First-principles data

## α-cadmium sulfate, Ag substituting for Cd (Ag_Cd), 1 of 4 replaced
r2SCAN meta-GGA results
remark: doubtful: it includes the strain energy of another functional's geometry
substitution energy: 3.38 eV

## Al₂LaCeSi₂ (010) surface in Imm2, 4.3 Å slab
DFT (PBEsol) results
near-Fermi-level density of states (DOS, window half-width ≈ 0.2 eV): 1.627 states/eV per atom
spin polarization P close to the Fermi level: 59.17 %
largest on-site spin moment: 0.896 Bohr magnetons

## Ti₃SrBa₂O₉ in P-3m1
DFT (PBE) results
heat of formation: -3.10 eV per atom

## VMnC₂ in P-6m2, neutral vanadium vacancy (Vac_V), 36-site supercell
r2SCAN+rVV10 results
near-Fermi-level density of states (DOS, window half-width ≈ 0.4 eV): 0.359 states/eV per atom

## Sn₂ZrGeO₈ in I-4
revPBE results
conduction-band effective mass: 0.26 m_e

## ReCrO₄ in P-43m
PBEsol+U results
largest on-site spin moment: 3.565 Bohr magnetons
observed: ReCrO4 (C2/m): ordered moment = 1.91 μB (for Cr, 2 K, neutron powder diffraction)

## Ge₂N₂O (010) surface in Cmc2₁, 8.7 Å slab
HSE06@PBE results
computed Eg^dir: 2.954 eV

## Al₂CTe (11-20) surface in R3m, 9.1 Å slab
WC results
ionization potential: 4.28 eV

## Ga3AsSb2 in P3m1, neutral Ga-on-As antisite, 24-atom cell, from the pure elements
DFT (PBEsol) results
formation energy E_f: 1.36 eV

## NaAlGe in P4/nmm, (100) surface, 6.3 Å film
DFT (PBE) results
near-Fermi-level density of states (DOS, window half-width ≈ 0.2 eV): 0.307 states/eV per atom

## AlGa₂P₂Sb in Imm2, Ge substituting for Ga (Ge_Ga) (next to 2 P and 2 Sb), in-plane biaxial strain of -2.25%, (001)-oriented ({001} in the tetragonal setting), 1 of 10 sites doped
DFT (PBEsol) results
length of lattice vector a: 3.920 Å
unit cell dimension b: 3.922 Å
unit-cell parameter c: 17.49 Å
average of the 4 shortest interatomic distances from the doping site: 2.506 Å
volume change per atom: 0.506 %

## Zr₂Cu in C2/m
r2SCAN meta-GGA results
remark: doubtful: it includes the strain energy of another functional's geometry
heat of formation: -0.08 eV per atom
observed: Zr2Cu (I4/mmm): formation enthalpy = -32.85 kJ/mol (high-temperature calorimetry)

## hafnium oxysulfide (001) surface in P2₁3, 11.3 Å slab
HSE06@PBE results
computed Eg^dir: 3.353 eV

## VTaIn₂O₈ in Amm2
PBE0 results
computed bandgap: 5.47 eV

## NiAl₂ (11-20) surface in P-3m1, 9.7 Å slab
DFT (PBEsol) results
specific surface energy: 1.59 J/m^2

## AlGaSb₂ in P3m1, Mg substituting for Al (Mg_Al) (site 1 of 3), 1 of 12 replaced
r2SCAN meta-GGA results
computed largest Eg near the Fermi energy: 0.684 eV
computed electronic gap between occupied and empty levels: 0.000 eV